compound	space group	case	theory	remark	result	observed
Al4As3N	Amm2	at 8 GPa	r2SCAN	-	mean density of states in a window of roughly ±0.2 eV centred on E_F 0.081 states/eV per atom	-
B-type O3Y2	-	-	GW (G0W0 from HSE06)	-	computed direct band gap 6.414 eV	O3Y2 (cubic, Ia-3): band gap 5.6 eV
RaCr2Bi2	I4/mmm	at 1.5 GPa	PBEsol	-	mean density of states in a window of roughly ±0.2 eV centred on E_F 0.603 states/eV per atom; largest single-site spin moment (m_max) 3.414 μ_B	-
γ-AlTi	P4/mmm	+1% [001] uniaxial strain	MACE-MPA-0 (machine-learned potential)	-	E_strain 0.485 meV/atom; uniaxial stress (tension positive) 0.972 GPa	-
Ni3AgSn2Sb	Cm	-1.5% biaxial strain in the (100) plane	MACE-MPA-0 (machine-learned potential)	-	V/N 17.6 Å³ per atom	-
Co3Fe5Ni6	Cm	-	EAM (force field)	-	V/N 11.2 Å³ per atom	-
CoFe4Sn2	R-3m	-	PBEsol	-	net magnetic moment μ 1.39 Bohr magnetons per atom	-
BiCuSn2	P21/m	-	r2SCAN	-	mean density of states in a window of roughly ±0.2 eV centred on E_F 0.470 states/eV per atom	-
NaMgSbI6	P312	-	HSE06	-	computed band-gap energy 2.95 eV	-
hexagonal SrNiO3	P63/mmc	-	rev-vdW-DF2	-	directionally averaged hole effective mass (harmonic mean) 3.371 m₀	-
ordered Ga0.4Sc0.6N	C2/m	(010) plane strained biaxially by +3%	PBEsol	-	V/N 11.0 Å³ per atom	-
SnW3	Pm-3n	-	PBEsol	-	mean density of states in a window of roughly ±0.2 eV centred on E_F 0.534 states/eV per atom; G_Hill 116.9 GPa; Young's modulus E in the Hill approximation 305.2 GPa; elastic constant C11 482.4 GPa; elastic constant C12 150.2 GPa; elastic constant C44 92.18 GPa	-
Mg3Pb3Se5Te	P3m1	-	PBEsol	-	m_e* 0.62 m₀	-
Au3BiSe4	I-42m	-	r2SCAN	-	crystal density 8.371 g/cm³; average nearest-neighbor distance 2.594 angstrom; lattice parameter a 6.076 angstrom; unit-cell parameter c 11.99 angstrom; average Au-site bond length (4 nearest neighbors) 2.567 angstrom	-
Fe2PuSi2	I4/mmm	-	MACE-MPA-0 (machine-learned potential)	not the ground state	ΔE_f -0.54 eV per atom	-
O6SnSrTi2	R3	-	LDA+U	doubtful	m_e* 3.40 m₀	-
Y2Ga3	Cmcm	-	r2SCAN+SOC	-	mean density of states in a window of roughly ±0.2 eV centred on E_F 0.483 states/eV per atom	-
As3Ga4N	Pm-3m	-	RPA@r2SCAN	-	ΔE_f 0.30 eV per atom	-
Al2CrMnRh4	P4/mmm	-	WC	-	mean density of states in a window of roughly ±0.2 eV centred on E_F 0.539 states/eV per atom; degree of spin polarisation around E_F 84.15 %; largest single-site spin moment (m_max) 3.444 μ_B; E_MCA (positive: easy axis, negative: easy plane) -0.021 meV/atom; K_MCA (> 0 for an easy axis) -0.248 MJ/m³; orbital moment of the most magnetic element 0.032 μ_B	-
Ag4In2Sn	R-3m	-	PBEsol	-	ΔE_f 0.03 eV per atom	-
AgCl6LiPb2	R3	-	r2SCAN	-	m_e* 1.40 m₀	-
C14 Laves phase Cr2Ti	-	(0001) plane strained biaxially by -2%	HSE06	-	mean density of states in a window of roughly ±0.4 eV centred on E_F 0.451 states/eV per atom; E_strain 11.83 meV/atom; mean in-plane normal stress in the tension-positive convention -7.255 GPa	-
ordered NbTe0.25S1.75	P3m1	[11-20], [0001] shear strain component = +3.38%	HSE06+D3(BJ)	-	computed band-gap energy 0.00 eV	-
Cu2SeTe2Ti	Cmc21	uniaxially strained by -1.5% along [010], zero transverse strain	BEEF-vdW	doubtful: the cells may be in different spin or electronic states, so their differences needn't come from the stated change	E_strain 2.637 meV/atom; uniaxial stress (tension positive) -0.669 GPa	-
Al4CoU	P-62m	-	PBEsol+SOC	doubtful	mean density of states in a window of roughly ±0.4 eV centred on E_F 1.144 states/eV per atom; largest single-site spin moment (m_max) 1.058 μ_B; largest orbital moment magnitude on any atom 1.084 μ_B	-
Au2Ca5	C2/c	-1.2% [010] uniaxial strain	PBEsol	-	V/N 30.5 Å³ per atom	unstrained Au2Ca5 (C2/c): volume 31.50 Å³/atom (diffraction)
BGa3P4	I-42m	at 6 GPa	PBEsol	-	m_e* 0.31 m₀	-
CoIrMgZr	P-43m	-	MS2	doubtful: it includes the strain energy of another functional's geometry	total-energy difference E − E(ordered F-43m) -7.246 meV/atom	-
C3H5N3O8	Cmc21	at 2 GPa	HISS	-	computed direct band gap 6.488 eV	-
L12 In3U	-	-	LDA	-	net magnetic moment μ 0.00 Bohr magnetons per atom	-
Al2Ni8P	Immm	+1.2% [100] uniaxial strain	MACE-MPA-0 (machine-learned potential)	-	E_strain 1.248 meV/atom; uniaxial stress (tension positive) 2.871 GPa	-
ZrTiNi2Si2	P-4m2	-	SevenNet-l3i5 (machine-learned potential)	-	G_Hill 46.45 GPa; Young's modulus E in the Hill approximation 127.2 GPa; elastic constant C11 228.5 GPa; elastic constant C12 129.1 GPa; elastic constant C13 126.1 GPa; elastic constant C33 233.7 GPa	-